Crystal	Symmetry	Case	Method	Theoretical band gap Eg [eV]	experiment
orthorhombic Si3CSn2	Imm2	+1.5% equibiaxial strain in (100), other strain components zero	DFT (r2SCAN)	0.00	-
tetragonal VCdAg2Te4	I-42m	-	TM	0.00	-
GeP	P-3m1	-	MS-B86bl	0.00	GeP (C2/m): band gap = 0.9 eV
MgHgSeTe	Cm	-	HISS	0.92	-
monoclinic CdPb2S2Se	Cm	+2% isotropic strain within the (001) plane	DFT (PBEsol)	0.41	-
hexagonal AlAu2Zn	P63/mmc	lattice parameters set to MgAu2Al values	DFT (r2SCAN)	0.00	-
rhombohedral ZnGaInO4	R3m	-	r2SCAN0	4.02	ZnGaInO4 (R-3m): band gap = 3.27 eV (powder, optical gap)
Sr2Nb2O7	C2/m	on the lattice of Ca2Nb2O7	CAM-B3LYP	8.98	unstrained Sr2Nb2O7 (layered perovskite, Cmc21): band gap = 4.0 eV
monoclinic ordered CuScSe0.5S0.5Te	C2	lattice parameters set to Cu2Ga2SeSTe2 values	hybrid DFT (HSE06)	1.34	-
Ti2W2C3	C2/m	-	DFT (PBEsol)	0.00	-
wurtzite BeO	-	-	hybrid DFT (HSE06)	9.52	band gap = 10.6 eV
CdB2PbO6	R-3	+2.4% biaxial strain in the (10-10) plane	M06-SX	3.09	-
In2B3N5	I-4m2	-	hybrid DFT (HSE06)	1.79	-
trigonal TiSi2C3	P3m1	-	RS-DDH	1.79	-
orthorhombic Ru3HfSc2Si3	Amm2	-	AM05	0.00	-
hexagonal GaNi2Si	P63/mmc	lattice parameters set to Ni2GaAl values	DFT (r2SCAN)	0.00	-